Task: estimate the PBEsol+DMFT result for ScNbMnFe (#131) (+4.5% isotropic strain within the (001) plane).
Answer: largest persistent d-electron local moment in the paramagnet 1.000 μB, max. d-shell μ_inst 2.133 μB and m*/m_band 1.889

Q: What does r2SCANh give for Mg2MnCdSeTe3 (#6) (with the lattice vectors of Mg2CdHgSeTe3)?
A: The calculated E_gap is 2.19 eV.

Q: What does HSE06+D3(BJ) give for ZrPtS3Se (Cm)?
A: The calculated minimum vertical band gap is 1.495 eV.

Task: estimate the SCAN+rVV10 result for ScTe (P63/mmc) (-0.75% biaxial strain in the (10-10) plane).
Answer: volume 25.0 A^3/atom
As measured, unstrained ScTe (P63/mmc) has a volume of 24.71 Å³/atom (293 K, diffraction).

Q: What does MS-B86bl give for Co5Ga4Al (#123) (uniaxial [110] strain of -0.75%)?
A: The calculated E_gap is 0.00 eV.

Q: What does r2SCAN meta-GGA give for CdHg3Ge2Si2P8 (C2)?
A: The mean bond length between the Ge site and its 4 nearest neighbours is 2.425 Å.

Task: estimate the PBEsol+D3 result for HgSbAs (P3m1).
Answer: near-Fermi-level density of states (DOS, window half-width ≈ 0.2 eV) 0.295 states/eV per atom

Task: estimate the DFT (PBEsol) result for EuCu4Sn2 (#140).
Answer: volume 17.6 A^3/atom

Task: estimate the LAK result for ScRhPtSn (#119) (remark: doubtful: it includes the strain energy of another functional's geometry).
Answer: ΔHf -0.86 eV per atom

Q: What does SevenNet-l3i5 (machine-learned potential) give for Rb2CdGe (Cmcm)?
A: The polycrystalline shear modulus in the Voigt-Reuss-Hill approximation is 4.66 GPa, the Hill-averaged Young's modulus is 12.48 GPa, the Hill-averaged Poisson ratio is 0.339, the longitudinal wave speed cL in a polycrystal is 2.259 km s⁻¹, the isotropic aggregate VS is 1.114 km s⁻¹ and the Debye characteristic temperature from elastic data is 109.5 K.

Task: estimate the DFT (PBEsol) result for Ba3Mg2Cu2As4 (#164) (uniaxial [11-20] strain of +1%).
Answer: E_strained − E_unstrained 0.682 meV/atom and uniaxial normal stress (compression negative) 0.880 GPa

Q: What does rSCAN give for Ni2Pd4Au3In3 (#156) (remark: doubtful: it includes the strain energy of another functional's geometry)?
A: The ΔHf is -0.25 eV per atom.